compound; space group; case; functional; remark; result; experiment
BaSrAl2; Cmcm; -; DFT-r2SCAN; -; average DOS within approximately ±0.2 eV of the Fermi level 0.497 states/eV per atom; -
Hg2TeBr3; P21/c; -; rVV10; -; "calculated maximum bandgap in the neighbourhood of the Fermi energy 1.516 eV; calculated energy gap between occupied and unoccupied states 1.516 eV"; band gap 2.03 eV (optical absorption edge)
Zr3HfMg2N6(010) slab; C2/m; t_film = 14.3 Å; DFT-r2SCAN; -; vacuum work function 2.83 eV; -
NiSc7Br12; R-3; neutral Sc vacancy (next to 6 Br), simulation box of 40 atoms; DFT-r2SCAN; -; "average outward relaxation of the first-neighbor shell around the defect 0.068 Å; maximum host-atom displacement 0.125 Å"; -
Y4Sb3; I-43d; Bi-for-Sb substitution, substituted fraction x = 1/12; DFT-r2SCAN; -; average DOS within approximately ±0.4 eV of the Fermi level 0.881 states/eV per atom; -
In2Pd4ZrHf(11-20) slab; P-6m2; t_film = 11.2 Å; SOGGA; -; average DOS within approximately ±0.2 eV of the Fermi level 0.734 states/eV per atom; -
VPt3; -; (001) film, about 9 Å thick ({0001} on the underlying hexagonal axes), with Pd for the outermost Pt; DFT-HSE06; -; "average DOS within approximately ±0.2 eV of the Fermi level 0.428 states/eV per atom; spin polarization around the Fermi energy 10.52 %; max. atomic spin moment ms 2.020 μB"; -
BiAuK2; Cmcm; -; DFT-PBEsol; -; "calculated maximum bandgap in the neighbourhood of the Fermi energy 0.905 eV; calculated energy gap between occupied and unoccupied states 0.905 eV"; -
AuCuNi3Sn2; Cm; (010) surface, 5.9 Å film; DFT-r2SCAN; -; average DOS within approximately ±0.2 eV of the Fermi level 0.682 states/eV per atom; -
MgCd5S6; R3; neutral S vacancy (site 3 of 4), 24-atom cell; DFT-HSE06; -; "calculated maximum bandgap in the neighbourhood of the Fermi energy 2.392 eV; calculated energy gap between occupied and unoccupied states 2.392 eV"; -
Sr2NbN3; C2/c; P substituting for N (site 3 of 4), 1 in 12; SevenNet-0 (machine-learned potential); -; ΔE_sub 0.58 eV; -
Zr4HfC4; I4/m; -; DFT-r2SCAN; -; average DOS within approximately ±0.2 eV of the Fermi level 0.248 states/eV per atom; -
Ag6Pd2Mg; C2/m; -; SOGGA; doubtful: it includes the strain energy of another functional's geometry; E_form -0.14 eV atom⁻¹; -
Au4TiMg(010) slab; Cmmm; t_film = 4.3 Å; PBEsol+DMFT; -; calculated energy band gap 0.00 eV; -
In4CuPd(100) slab; I422; t_film = 6.6 Å; r2SCAN+SOC; -; vacuum work function 4.21 eV; -
Ti4Pt4GeSi3; R3m; neutral Si vacancy (site 1 of 3), 36-atom cell; r2SCANh; doubtful; "calculated maximum bandgap in the neighbourhood of the Fermi energy 0.239 eV; calculated energy gap between occupied and unoccupied states 0.000 eV"; -
Nb3Sr4O10; I4/mmm; Y-for-Sr substitution (9-fold site), substituted fraction x = 1/8; rev-vdW-DF2; doubtful: it includes the strain energy of another functional's geometry; ΔE_sub 0.85 eV; -
GaIn4P4Sb(100) slab; Imm2; t_film = 4.2 Å; DFT-HSE06; doubtful: it includes the strain energy of another functional's geometry; surface energy per unit area 0.47 J m-2; -
GaZnAg2Zr12; Fm-3; -; BEEF-vdW; -; "average DOS within approximately ±0.4 eV of the Fermi level 1.072 states/eV per atom; formation energy referenced to the Pm-3 phases of Zr6AgGa and Zr6AgZn -0.553 meV per atom"; -
Cu2BeI4(101) slab; I-42m; t_film = 10.5 Å; SevenNet-0 (machine-learned potential); -; surface energy per unit area 0.06 J m-2; -
CaH2O2-II; -; neutral O vacancy (5-fold site), simulation box of 40 atoms; DFT-HSE06; -; "average outward relaxation of the first-neighbor shell around the defect -1.073 Å; maximum host-atom displacement 1.074 Å"; -
Rh5Co3Cr; Imm2; -; DFT-PBEsol; doubtful; "average DOS within approximately ±0.4 eV of the Fermi level 1.274 states/eV per atom; spin polarization around the Fermi energy -19.63 %; max. atomic spin moment ms 1.208 μB; formation energy referenced to the I4/mmm phases of CrRh8 and CrCo8 29.85 meV per atom"; -
HgVO3; P-1; sheet, 2 layers; r2SCAN+D3(BJ); -; ionisation energy 7.86 eV; -
YPt2Ge; P63/mmc; -; DFT-PBEsol; -; E_form -0.99 eV atom⁻¹; -
ZnPt2IrSc4; R-3m; -; DFT-r2SCAN; -; "lattice parameter a 4.623 Å; length of lattice vector c 22.76 Å"; -
Ag8La2Ca2Si7Ge; Cm; middle dopant pair; HISS; doubtful: it includes the strain energy of another functional's geometry; energy change ΔE on forming the pair from isolated defects -0.005 eV; -
Pb5SSe3Te; Cm; (010) surface, 6.5 Å film; PET-OMAD-S (machine-learned potential); -; surface energy per unit area 0.52 J m-2; -
BaZnO2; Cmcm; neutral O vacancy (site 2 of 2), 32-atom cell; HISS; -; "calculated maximum bandgap in the neighbourhood of the Fermi energy 3.056 eV; calculated energy gap between occupied and unoccupied states 3.056 eV"; -
CaSr4S5; I4/mmm; neutral H in an interstitial position, simulation box of 30 atoms; optPBE-vdW; doubtful: differences from other cells or methods may come from unequal k-meshes, smearings or other settings; max. atomic spin moment ms 0.208 μB; -
Hf2ZrS2Se4; C2/m; sheet, 2 layers; HSE06+D3; -; "nearest-neighbor distance averaged over all atoms 2.607 Å; z_max − z_min of the atomic positions 9.480 Å; average spacing between adjacent layers 6.306 Å"; -
LaPtInGa2; P4/nmm; (100) surface, 8.8 Å film; r2SCAN+D3(BJ); -; calculated energy band gap 0.00 eV; -
yuanjiangite (SnAu); -; Si-for-Au substitution, substituted fraction x = 1/16; SG4; doubtful: it includes the strain energy of another functional's geometry; ΔE_sub 0.86 eV; -